Simulation summary

| Formula | Symmetry | System | Theory | Mean atomic volume [Å3/atom] | expt. |
|---|---|---|---|---|---|
| tetragonal ZnBa₃P₂Se | No. 123 | - | MACE-MPA-0 (machine-learned potential) | 35.0 | - |
| tetragonal strontium titanium trioxide | - | - | PET-OMAD-S (machine-learned potential) | 11.7 | volume 11.84 Å³/atom (diffraction) |
| rhombohedral In₂CO | No. 160 | - | GGA-PBE | 17.1 | - |
| tetragonal intermetallic Mn₃Ag₂Zn₅ | No. 123 | - | MACE-MPA-0 (machine-learned potential) | 14.6 | - |
| alpha-titanium | - | at 8 GPa | GGA-PBEsol | 15.7 | Ti (P63/mmc) at ambient pressure: volume 17.66 Å³/atom (diffraction) |
| Heusler Ni₂MnGe | - | at 10 GPa | GGA-PBEsol | 11.2 | - |
| orthorhombic intermetallic Ni₃AgCu₂Bi₂ | No. 25 | - | SevenNet-0 (machine-learned potential) | 16.6 | - |
| trigonal zirconium tungsten molybdenum nitride Zr₂WMo₃N₆ | No. 156 | -1% biaxial strain in the (11-20) plane | PET-OMat-S (machine-learned potential) | 10.7 | - |
| monoclinic intermetallic CoNiCu | No. 8 | -3% uniaxial strain along [010] | EAM (force field) | 11.2 | - |
| delta-titanium(III) nitride | - | - | PET-MAD-S 1.6 (machine-learned potential) | 9.5 | volume 9.49 Å³/atom (diffraction) |
| orthorhombic intermetallic Fe₅Co₂Pd₂Pt | No. 38 | - | SevenNet-0 (machine-learned potential) | 13.1 | - |
| tetragonal tungsten molybdenum oxide W₃MoO₁₂ | No. 107 | at 6 GPa | GGA-PBEsol | 13.5 | - |